Calculated properties

Cr3(P2O7)2 [P-1]; r2SCAN+U; shear modulus of elasticity: 63.2 GPa; Young's modulus E: 154 GPa; Poisson ratio (ν): 0.22; mass density: 3.54 g/cm^3; bulk modulus (K): 83.9 GPa; universal elastic anisotropy index: 0.91
calcite-type ScBO3; r2SCAN + spin-orbit coupling; VB spin splitting: 0.00 meV; coefficient α of the SOC-induced valence-band spin splitting: 0.00 eV Å; spin splitting ΔCB: 0.00 meV; linear spin-splitting coefficient of the conduction band: 0.00 eV Å
C14H24AuKN2O6S2 [P-1, no. 2]; r2SCAN + spin-orbit coupling; VB spin splitting: 0.00 meV; coefficient α of the SOC-induced valence-band spin splitting: 0.00 eV Å; spin splitting ΔCB: 0.00 meV; linear spin-splitting coefficient of the conduction band: 0.00 eV Å
Hg3HfSe2Cl6 [P21/c]; r2SCAN+rVV10; hull distance: 0.0 meV per atom; E_coh: 3.13 eV atom⁻¹; mass density: 5.94 g/cm^3; formation energy E_f calculated with spin–orbit coupling (SOC): -1.281 eV atom⁻¹; vs measured: Hg3HfSe2Cl6 (monoclinic): density 5.88 g/cm³ (calculated from X-ray cell)
Pt5Y3Si [Imma, no. 74]; DFT-r2SCAN; density of states at the Fermi level with spin-orbit coupling: 0.45 per eV per atom; cohesion energy calculated with SO coupling: 6.00 eV atom⁻¹
Nb7B4C4 [Immm, no. 71]; DFT-r2SCAN; ⟨q_Bader⟩(Nb): 1.57 e; ⟨q_Bader⟩(B): -0.89 e; ⟨q_Bader⟩(C): -1.86 e
SnAgMg2 [P21/m, no. 11]; DFT-r2SCAN; CIELAB lightness: 83; CIELAB a*: 3; CIELAB b*: -3; colour coordinate C* (CIELAB): 4
Ti5ZnGa3 [P63/mcm]; DFT-r2SCAN; shear modulus of elasticity: 78.7 GPa; Young's modulus E: 195 GPa; Poisson ratio (ν): 0.24; mass density: 6.01 g/cm^3; bulk modulus (K): 124 GPa; universal elastic anisotropy index: 0.15
AgCrSc2C [P4/mmm, no. 123]; DFT-r2SCAN; unscreened intraband plasma energy: 3.13 eV; minimum unscreened plasma energy over polarizations: 2.62 eV; lowest-energy plasmon: 13.75 eV; absorptance averaged over the solar spectrum in the opaque limit: 51 %; luminous transmittance of a 10 nm thick film: 33 %; width of the hyperbolic region: 0.00 eV
ZrBa2O3 [Immm, no. 71]; DFT-r2SCAN; per-atom electron population of the occupied Ba(5p) states: 5.9; centre of gravity of the occupied Ba 5p states with respect to the Fermi energy: -14.11 eV; per-atom electron population of the occupied Zr(4d) states: 2.3; centre of gravity of the occupied Zr 4d states with respect to the Fermi energy: -3.71 eV; per-atom electron population of the occupied O(2p) states: 5.1; centre of gravity of the occupied O 2p states with respect to the Fermi energy: -4.85 eV
Sn4Mn6YGe2 [P6/mmm, no. 191]; DFT-r2SCAN; density of electronic states at εF: 0.52 per eV per atom
Fr3TlCl4 [P2/c]; r2SCAN+rVV10; V/N: 40.9 Å³ per atom
Ag2TlLiBr6 [R3, no. 146]; r2SCAN+rVV10; m*_DOS (electrons): 0.39 m0; conduction band effective density of states Nc at 300 K: 6.1e+18 cm⁻³; energy separation between the two lowest conduction bands: 2.83 eV; hole effective mass mp*: 2.4 m0; valence band DOS mass: 5.3 m0; effective density of states in the valence band at 300 K: 3.1e+20 cm⁻³
cubic perovskite MnPbO3; r2SCAN+U; Pb local moment: -0.03 μ_B; Mn local moment: 2.87 μ_B; O local moment: -0.07 μ_B
Zn2V [I4/mmm, no. 139]; DFT-r2SCAN; unscreened intraband plasma energy: 4.36 eV; lowest-energy plasmon: 15.15 eV; absorptance averaged over the solar spectrum in the opaque limit: 43 %; luminous transmittance of a 10 nm thick film: 15 %; average interband ε₂ between 800 and 2500 nm: 25
GdAlO3 [Pm-3m]; DFT-HSE06; theoretical band gap: 4.52 eV; vs measured: GdAlO3 (Pnma): optical gap 7.08 eV (host exciton energy)